Calculated properties

Task: estimate the rev-vdW-DF2 result for YCl (space group No. 166).
Answer: computed band-gap energy 0.00 eV

Task: estimate the HSE03 result for HfGeSi4N8 (space group No. 6).
Answer: computed band-gap energy 3.90 eV

Task: estimate the PBE result for HfSi2O6 (space group No. 21).
Answer: computed band-gap energy 5.03 eV

Q: What does TPSS give for BaTiSe3 (space group Pm) (on the lattice of BaTiS3)?
A: The computed band-gap energy is 0.00 eV.
In the lab, unstrained BaTiSe3 (P31c) shows a band gap of 0.2 eV (lowest absorption edge in polarised infrared transmission).